intermetallic CdNbPt$_2$ (space group No. 123) by DFT (r2SCAN) => mean atomic volume 16.7 Å^3/atom
Ga$_2$Sb$_2$Se$_3$Te$_3$ (space group No. 10) by DFT-LDA => E$_f$ -0.20 eV per atom
CdHgTiSe4 (space group I-4) by PET-MAD-S 1.6 (machine-learned potential) => E$_f$ -0.75 eV per atom
CsAuBr2I (space group #139) by PET-OMAD-S (machine-learned potential) (remark: without LO-TO splitting) => highest phonon wavenumber at q = 0 (without LO–TO splitting) 218 cm^-1
chromium vanadium molybdenum nitride (CrV$_2$MoN$_4$) (space group No. 164), -1% (0001) biaxial strain by SCAN+rVV10 => mean atomic volume 8.6 Å^3/atom
MnK$_2$GeF$_6$ (space group No. 148), +2% (0001) biaxial strain by PET-OMat-S (machine-learned potential) => mean atomic volume 16.6 Å^3/atom
In$_3$Al$_4$As$_4$Bi$_3$ (space group No. 160), at 2 GPa by hybrid DFT (HSE06) => calculated energy band gap 0.00 eV
In$_3$Al$_3$Ga$_4$P$_4$Sb$_6$ (space group No. 8), at 1.5 GPa by PET-OMat-S (machine-learned potential) => mean atomic volume 27.1 Å^3/atom
SiO$_2$ (space group No. 9), under biaxial strain of +1.5% in the (001) plane, other dimensions fixed by SCAN+rVV10 => calculated E$_g$^dir 5.993 eV; vs experiment: unstrained SiO2 (P42/mnm): optical gap = 8.75 eV (single crystal, 290 K, optical absorption threshold)
Hg$_2$Cd$_2$SeTe$_3$ (space group No. 46) by revPBE0 => calculated energy band gap 1.02 eV
intermetallic ScAgZn$_2$ (space group No. 225) by WC => E$_f$ -0.32 eV per atom
intermetallic V$_6$GaFe (space group No. 200) by DFT (r2SCAN) => mean density of states in a window of roughly ±0.2 eV centred on E$_F$ 0.840 states/eV per atom
Al$_5$As$_2$Sb$_3$ (space group No. 166), +2% strain applied along the [0001] axis by DFT (r2SCAN) => mean transverse normal strain -0.583 %
Zn$_4$Mg$_2$S$_5$Te (space group No. 143) by DFT (r2SCAN) => unit-cell parameter a 6.875 angstrom, lattice constant c 6.424 angstrom, ρ$_{calc}$ 3.777 g/cm^3, mean nearest-neighbour distance 2.383 angstrom
CaScS2 (space group R-3m) by HSE12s => mean atomic volume 19.7 Å^3/atom
Ga$_3$Al$_3$S$_6$TeSe$_2$ (space group No. 8), +3% (001) biaxial strain by DFT (PBEsol) => harmonic average of the effective mass of holes over crystal directions 0.837 mₑ, total energy per atom referenced to zero strain 8.757 meV/atom, mean in-plane normal stress in the tension-positive convention 2.049 GPa
Nb2GaC (space group R-3m) by SevenNet-0 (machine-learned potential) => elastic stiffness constant C$_{44}$ 50.83 GPa, ν$_{VRH}$ 0.363, polycrystalline longitudinal sound velocity 5.435 km/s, aggregate shear-wave velocity V$_S$ 2.523 km/s, Debye characteristic temperature from elastic data 344.3 K
Ge$_3$SiC$_4$ (space group No. 187), -1% strain applied along the [11-20] axis by hybrid DFT (HSE06) => calculated E$_g$^dir 2.310 eV
copper aluminum indium selenide (Cu$_3$Al$_2$InSe$_6$) (space group No. 5) by HSE06+D3 => calculated E$_g$^dir 1.623 eV
AlGa$_3$N$_2$As$_2$ (space group No. 6), +1% (001) biaxial strain by DFT (r2SCAN) => mean density of states in a window of roughly ±0.2 eV centred on E$_F$ 0.019 states/eV per atom, total energy per atom referenced to zero strain 2.125 meV/atom, mean in-plane normal stress in the tension-positive convention 2.075 GPa
ScNaAs$_2$O$_7$ (space group No. 5), +1% (001) biaxial strain by PET-OMAD-S (machine-learned potential) => mean atomic volume 13.5 Å^3/atom
scandium gallium aluminum oxide (ScGaAl$_2$O$_6$) (space group No. 164), +1.5% strain applied along the [0001] axis by DFT (r2SCAN) => mean atomic volume 10.0 Å^3/atom
intermetallic PtAg$_3$Au$_3$In$_5$ (space group No. 156) by DFT (r2SCAN) => mean density of states in a window of roughly ±0.4 eV centred on E$_F$ 0.380 states/eV per atom
Fe2TlTe3 (space group Cmcm) by MACE-MPA-0 (machine-learned potential) (remark: without LO-TO splitting) => highest phonon wavenumber at q = 0 (without LO–TO splitting) 238 cm^-1